compound  space group  method  result  experiment
KMnP  #129  r2SCAN+rVV10  ΔEf -0.70 eV/atom  -
Zn2NBr  #33  r2SCAN  calculated band gap 2.54 eV  band gap 3.28 eV
NbMoTe  #129  r2SCAN+rVV10  magnetic moment per atom 0.00 μ_B/atom  -
CoFeO(AsO4)  #15  r2SCAN+U  largest altermagnetic splitting between spin-up and spin-down bands 0.49 eV; mean altermagnetic band splitting 0.073 eV; energy of the lowest non-altermagnetic order relative to the lowest altermagnetic order 16.6 meV per magnetic atom  -
Sr3MoO6  P21/c  PBE  magnetic moment per atom 0.00 μ_B/atom  -
TlCuSe  P4/nmm  HSEsol  ΔEf -0.33 eV/atom  formation enthalpy -81.37 kJ/mol, or -0.2811 eV/atom (298 K, EMF of cells with a Cu+ solid electrolyte)
RbYW2O8  #126  HSE06  ΔEf -2.55 eV/atom  -
CaRu2GeAs  I4mm  r2SCAN+rVV10  V/N 17.8 Å3/atom  -